## CuIn2Ni3 [P-6m2]
PET-OMat-S (machine-learned potential) results
elastic stiffness c11: 143.5 GPa
elastic stiffness c12: 201.9 GPa
elastic stiffness c13: 53.05 GPa
elastic stiffness c33: 252.4 GPa
elastic stiffness c44: 14.91 GPa

## LiAgFe2O4 [P2/m]
DFT (PBE) results
remark: doubtful
ΔHf: -1.03 eV per atom

## AlGaIn2O6 [R3]
DFT (PBEsol) results
ΔHf: -2.07 eV per atom

## Al2PAs [R3m], -0.5% uniaxial strain along [1-100]
PBE+D4 results
V/N: 21.5 A^3/atom

## rock-salt HfN [Fm-3m], at a pressure of 6 GPa
DFT (PBE) results
remark: without LO-TO splitting
highest Γ-point phonon frequency: 509 1/cm

## ScGaN2 [P3m1], on the lattice of InGaN2
PET-MAD-S 1.6 (machine-learned potential) results
bulk modulus K: 130 GPa

## Ni4Pt3RuSi8 [Pm]
PET-OMat-S (machine-learned potential) results
V/N: 13.7 A^3/atom

## alpha-quartz GeO2 [P3121]
r2SCAN meta-GGA results
shear modulus (VRH average): 27.23 GPa
Hill-averaged Young's modulus: 67.01 GPa
elastic stiffness c11: 62.36 GPa
elastic stiffness c12: 23.83 GPa
elastic stiffness c13: 25.27 GPa
experimental value: C11 = 68.1 GPa (single crystal, Brillouin scattering), C12 = 25.1 GPa (single crystal, Brillouin scattering), C13 = 32 GPa (single crystal, Brillouin scattering); GeO2 (amorphous, vitreous): shear modulus = 18.1 GPa (298 K), Young's modulus = 43.3 GPa (298 K)

## fcc Cu
DFT-LDA results
elastic stiffness c44: 110.5 GPa
isotropic Poisson ratio (VRH): 0.343
longitudinal wave velocity of the polycrystalline aggregate: 5.493 km/s
polycrystalline shear wave velocity: 2.688 km/s
elastic Debye temperature θD: 406.4 K
experimental value: C44 = 75.4 GPa (cubic, single crystal, 298 K), Poisson's ratio = 0.34 (fcc, 293 K), longitudinal speed of sound = 5.01 km/s (298 K), transverse speed of sound = 2325 m/s (fcc), Debye temperature = 343 K (calorimetric, low temperature)

## SiS2 [P6222]
DFT (PBEsol) results
V/N: 26.0 A^3/atom
experimental value: SiS2 (I-42d): volume = 21.34 Å³/atom (diffraction)

## MoS6W [Amm2], (001)-plane biaxial strain: +1.5%
GFN1-xTB (tight binding) results
remark: doubtful: it relaxed to a cell whose proportions differ from the given one's by over 8%
density of states N(E) averaged over approximately EF ± 0.2 eV: 0.166 states/eV per atom
strain energy: 5.155 meV/atom
mean in-plane stress (negative in compression): 2.437 GPa

## AlLaO3 [I4/mcm]
DFT-LDA results
remark: doubtful: it includes the strain energy of another functional's geometry
ΔHf: -3.71 eV per atom
experimental value: AlLaO3 (perovskite, R-3c): formation enthalpy = -1801.6 kJ/mol, or -3.7345 eV/atom (298 K)

## PbSi3C2Ge2 [P3m1]
rev-vdW-DF2 results
V/N: 16.5 A^3/atom

## NNaO2 [Imm2], (100)-plane biaxial strain: -3.6%
DFT (PBEsol) results
strain energy: 8.202 meV/atom
mean in-plane stress (negative in compression): -2.557 GPa

## MoPtSi4Ti2 [Pm], (001)-plane biaxial strain: +1%
r2SCAN meta-GGA results
density of states N(E) averaged over approximately EF ± 0.2 eV: 0.583 states/eV per atom
strain energy: 1.678 meV/atom
mean in-plane stress (negative in compression): 1.762 GPa

## Co7Pd2Sn3 [P3m1]
PET-OMat-S (machine-learned potential) results
V/N: 14.0 A^3/atom

## NiPtSi2 [Pmc21], at a pressure of 5 GPa
DFT (PBEsol) results
maximum first-shell bond length around silicon: 2.710 angstrom
relative volume variation: -2.440 %

## BN2Sb [P-6m2]
DFT-LDA results
density of states N(E) averaged over approximately EF ± 0.2 eV: 0.474 states/eV per atom
mean magnitude of the group velocity on the Fermi surface: 4.385 10⁵ m/s

## MoO4W [Cm], at a pressure of 4.5 GPa
GW (G0W0@PBE) results
computed minimum direct energy gap: 2.085 eV

## Mn8Pb4Y3 [P63mc]
DFT (PBE) results
net magnetic moment μ: 1.06 μ_B/atom

## KLaRu2Se6 [P4/mmm]
DFT (PBE) results
electron spin polarization in an energy window around EF: -8.29 %
largest local spin magnetic moment μ_spin: 0.672 Bohr magnetons

## rock-salt CTi [Fm-3m], (001)-plane biaxial strain: +1.5%
DFT (PBE) results
V/N: 10.4 A^3/atom
experimental value: unstrained CTi (Fm-3m): volume = 10.13 Å³/atom (diffraction)

## Co2Cu [P-3m1], (0001)-plane biaxial strain: -1.5%
PET-OMat-S (machine-learned potential) results
V/N: 10.9 A^3/atom

## AlAu2In3 [Cmmm]
AM05 results
ΔHf: -0.21 eV per atom

## Pt5SSe5Te4 [P3m1], (0001)-plane biaxial strain: -3%
DFT-LDA results
density of states N(E) averaged over approximately EF ± 0.4 eV: 0.341 states/eV per atom

## Ge [I4/mmm], initial space group: Immm
GFN1-xTB (tight binding) results
density of states N(E) averaged over approximately EF ± 0.4 eV: 0.508 states/eV per atom
energy relative to the diamond cubic phase: 809.5 meV/atom

## Mg3PbSe2Te2 [R3m]
PET-MAD-S 1.6 (machine-learned potential) results
remark: without LO-TO splitting
highest Γ-point phonon frequency: 288 1/cm

## BiHf2KO6 [Amm2], (100)-plane biaxial strain: +0.75%
DFT (PBEsol) results
directional harmonic mean hole mass ⟨1/mh*⟩⁻¹: 1.742 m0
strain energy: 1.201 meV/atom
mean in-plane stress (negative in compression): 2.076 GPa

## MoSe4W [P-3m1], at a pressure of 1.5 GPa
rev-vdW-DF2 results
electron band mass: 0.53 m0

## SnPtTe4 [P2/m]
rev-vdW-DF2 results
V/N: 27.9 A^3/atom

## hcp Ni [P63/mmc]
DFT-LDA results
net magnetic moment μ: 0.63 μ_B/atom
experimental value: Ni (Fm-3m): saturation moment per atom = 0.6 μB (bulk value)

## Mn2GaAl [Pmmm], spins alternating (100) planes
DFT (PBE) results
computed bandgap energy: 0.00 eV